At the r²SCAN+rVV10 level, Cs4TaIn5P8 (space group I222) shows an energy of formation of -0.52 eV per atom. According to r²SCAN+rVV10, In2S3 (space group Pbcn) has an energy of formation of -0.75 eV per atom. Experiment gives In2S3 (I41/amd) a formation enthalpy of -355.8 kJ/mol, or -0.7375 eV/atom (298 K). According to r²SCAN+rVV10, Si6Se (space group Cmcm) has an energy of formation of -0.07 eV per atom. At the r²SCAN+D4 level, HfTe3 (space group P21/m) shows an energy of formation of -0.73 eV per atom. At the HSEsol level, Sr4BiSe2I (space group I4/mmm) shows an energy of formation of -1.79 eV per atom. At the r²SCAN+rVV10 level, L12 MgPt3 shows an energy of formation of -0.60 eV per atom. Measurements on MgPt3 (Pm-3m) find a formation enthalpy of -178 kJ/mol (powder, 298 K, solution calorimetry in tin). According to r2SCAN, TaRe2C2 (space group P63/mmc) has an energy of formation of -0.18 eV per atom. According to r2SCAN, LiSrBiMoO6 (space group P21) has an energy of formation of -2.24 eV per atom.